[r²SCAN] ZrMoPt4 [Pmmm]: density of states within about 0.2 eV of the Fermi energy = 0.579 states/eV per atom
[GFN1-xTB (tight binding)] CV2 [P-3m1, no. 164]: frequency of the lowest Γ-point optical mode (negative values denote imaginary frequencies) = 148.4 1/cm
[r²SCAN] Ga2AlB2Sb5 [Cm]: density = 5.451 g/cm^3, mean distance to the closest neighbouring atom = 2.422 Å, a = 21.47 Å, b-axis lattice constant = 4.071 Å, c lattice constant = 5.763 Å, conventional unit cell angle β = 105.5 degrees
[r²SCAN+SOC] PdPt2Sb2 [R-3m, no. 166] (remark: doubtful: it includes the strain energy of another functional's geometry): formation enthalpy = -0.39 eV atom⁻¹
[PET-OMat-S (machine-learned potential)] Sc2VZnN [P4/mmm, no. 123]: modulus of rigidity (Hill average) = 77.15 GPa, polycrystalline Young's modulus (Hill) = 190.8 GPa, elastic constant C11 = 226.5 GPa, elastic constant C12 = 31.00 GPa, elastic constant C13 = 78.10 GPa, elastic constant C33 = 277.7 GPa
[DD-r²SCANH] RbBaBi [P4/nmm, no. 129]: calculated electronic band gap = 1.47 eV
[r²SCAN] Al5AsSb4 [R3m, no. 160]: a = 4.303 Å, c lattice constant = 52.72 Å, density = 4.106 g/cm^3, mean distance to the closest neighbouring atom = 2.608 Å, distance from arsenic to the closest atom in its first coordination shell = 2.469 Å, largest As–ligand distance in the first coordination shell = 2.583 Å
[GGA-PBEsol] silicon ditelluride [I-42d, no. 122]: volume = 32.2 A^3/atom
[r²SCAN+SOC] W3N [P6322, no. 182]: density of states within about 0.2 eV of the Fermi energy = 0.496 states/eV per atom
[PET-MAD-S 1.6+D3(BJ) (machine-learned potential)] 3R-molybdenum(IV) selenide, uniaxial strain ε = +0.5% along [1-100]: frequency of the lowest Γ-point optical mode (negative values denote imaginary frequencies) = 158.2 1/cm
[r²SCAN+SOC] LiAgPb2I6 [R3], at 4 GPa: volume = 33.3 A^3/atom
[r²SCAN+SOC] BaLa2Ga3 [P4/mmm, no. 123]: density of states within about 0.2 eV of the Fermi energy = 0.644 states/eV per atom
[PET-OMat-S (machine-learned potential)] La3AuS6 [P-1, no. 2], (001) biaxial strain, ε = -1.2%: strain energy per atom = 2.211 meV/atom, mean in-plane stress (negative in compression) = -1.129 GPa
[HSE] europium disilicide [I4/mmm, no. 139]: density of states within about 0.2 eV of the Fermi energy = 0.402 states/eV per atom, spin polarization near the Fermi level = 17.47 %, max. atomic spin moment ms = 6.864 Bohr magnetons
[PET-MAD-S 1.6 (machine-learned potential)] In5N2P2As [R3m, no. 160]: volume = 21.8 A^3/atom
[r²SCAN] InAuSb2 [Pmm2], on the lattice of InGaSb2 (remark: doubtful: the cells may differ in a second way, such as a distortion that only some of them made, so their differences needn't come from the stated change): density of states within about 0.2 eV of the Fermi energy = 0.423 states/eV per atom, Fermi-surface average of vF = 9.728 10⁵ m/s
[r²SCAN+D3(BJ)-ATM] LuCuO2 [P63/mmc, no. 194], (10-10) biaxial strain, ε = -0.5%: static k value = 10.3
[GGA-PBEsol] Ba4Zn5Bi [C2/m, no. 12]: density = 6.177 g/cm^3, mean distance to the closest neighbouring atom = 2.897 Å, a = 7.732 Å, b-axis lattice constant = 10.23 Å, c lattice constant = 7.715 Å, conventional unit cell angle β = 107.0 degrees
[r²SCAN] KLa2NbO6 [C2/m], +1% biaxial strain in the (001) plane: frequency of the lowest Γ-point optical mode (negative values denote imaginary frequencies) = 89.46 1/cm
[LDA] Ga2Al3P5 [Imm2, no. 44]: volume = 20.1 A^3/atom
[rev-vdW-DF2] alpha-PbO2-type tin(IV) oxide [Pbcn, no. 60], +5.4% [010]/[100] shear strain: calculated minimum vertical band gap = 0.742 eV; vs experiment: SnO2 (Pbcn): band gap = 3.74 eV (film, optical transmission)
[r²SCAN0] zinc monoxide [P63mc, no. 186], +1% equibiaxial strain in (11-20), other strain components zero: calculated minimum vertical band gap = 3.412 eV, strain energy per atom = 2.530 meV/atom, mean in-plane stress (negative in compression) = 3.400 GPa; vs experiment: unstrained ZnO (wurtzite, P63mc): band gap = 3.37 eV (bulk)
[r²SCAN] Ta4GeSi7 [P4mm, no. 99]: density = 9.352 g/cm^3, mean distance to the closest neighbouring atom = 2.681 Å, a = 4.637 Å, c lattice constant = 8.199 Å, Ta-site bond length averaged over the 10 nearest neighbours = 2.702 Å
[r²SCAN] Ga4Al2N3P3 [C222]: a = 4.975 Å, b-axis lattice constant = 14.87 Å, c lattice constant = 4.942 Å, density = 4.248 g/cm^3, mean distance to the closest neighbouring atom = 2.075 Å